{"formula": "Ta2Hg3O2F8", "sg": "P21/c", "xc": "hybrid DFT (HSE06)", "calculated band-gap energy [eV]": 2.84}
{"formula": "Sr3As8P6", "sg": "P21/c", "xc": "hybrid DFT (HSE06)", "calculated band-gap energy [eV]": 1.95}
{"formula": "TlKCs2F6", "sg": "Fm-3m", "xc": "hybrid DFT (HSE06)", "calculated band-gap energy [eV]": 5.86}
{"formula": "Nb2SnO6", "sg": "R3m", "xc": "hybrid DFT (HSE06)", "calculated band-gap energy [eV]": 2.80, "experiment": "Nb2SnO6 (C2/c): band gap = 2.4 eV"}
{"formula": "NiGeS", "sg": "Pmn21", "xc": "hybrid DFT (HSE06)", "calculated band-gap energy [eV]": 0.00}
{"formula": "BeZnTe2", "sg": "I-42d", "xc": "hybrid DFT (HSE06)", "calculated band-gap energy [eV]": 2.77}
{"formula": "Ba4Sb6Te9S4", "sg": "C2/m", "xc": "DFT (r2SCAN)", "calculated band-gap energy [eV]": 0.61}
{"formula": "Ba2OsH6", "sg": "Fm-3m", "xc": "hybrid DFT (HSE06)", "calculated band-gap energy [eV]": 3.11}
{"formula": "VKBr6", "sg": "Pa-3", "xc": "hybrid DFT (HSE06)", "calculated band-gap energy [eV]": 1.30}
{"formula": "GaSr3N3", "sg": "P63/m", "xc": "hybrid DFT (HSE06)", "calculated band-gap energy [eV]": 1.45}
{"formula": "Ag2Li7As3", "sg": "I-4m2", "xc": "hybrid DFT (HSE06)", "calculated band-gap energy [eV]": 1.12}
{"formula": "Sr2ZnBeF8", "sg": "P21", "xc": "DD-r2SCANH with spin-orbit coupling", "calculated band-gap energy [eV]": 11.64}
{"formula": "PdNa2Cl6", "sg": "R-3", "xc": "hybrid DFT (HSE06)", "calculated band-gap energy [eV]": 2.51}
{"formula": "Si2N2ICl", "sg": "P21", "xc": "hybrid DFT (HSE06)", "calculated band-gap energy [eV]": 5.03}
{"formula": "Cu2AgPSe3S", "sg": "Pmn21", "xc": "DFT (r2SCAN)", "calculated band-gap energy [eV]": 0.85}
{"formula": "CuSCN", "sg": "P63mc", "xc": "TASK", "calculated band-gap energy [eV]": 2.55, "experiment": "band gap = 3.6 eV"}
{"formula": "Ga2BiTe2", "sg": "P-3m1", "xc": "hybrid DFT (HSE06)", "calculated band-gap energy [eV]": 0.00}
{"formula": "TmCsS2", "sg": "P63/mmc", "xc": "r2SCAN+rVV10", "remark": "4f levels left out", "calculated band-gap energy [eV]": 2.51}
{"formula": "CaCl2O4", "sg": "C2/m", "xc": "hybrid DFT (HSE06)", "calculated band-gap energy [eV]": 4.17}
{"formula": "BC2N", "sg": "P2221", "xc": "r2SCAN+D4", "calculated band-gap energy [eV]": 2.45, "experiment": "BC2N (phase not stated): band gap = 2.1 eV (indirect, high-resolution EELS)"}
{"formula": "LuAlGeO5", "sg": "Pbam", "xc": "an optimally tuned hybrid with spin-orbit coupling", "calculated band-gap energy [eV]": 7.24}
{"formula": "Rb2P3", "sg": "Fmmm", "xc": "hybrid DFT (HSE06)", "calculated band-gap energy [eV]": 1.37}
{"formula": "SrS2", "sg": "I4/mcm", "xc": "hybrid DFT (HSE06)", "calculated band-gap energy [eV]": 2.36, "experiment": "SrS2 (C2/c): band gap = 2.47 eV (nanostructure, diffuse reflectance)"}
{"formula": "CuLi8N3", "sg": "P6/mmm", "xc": "hybrid DFT (HSE06)", "calculated band-gap energy [eV]": 1.53}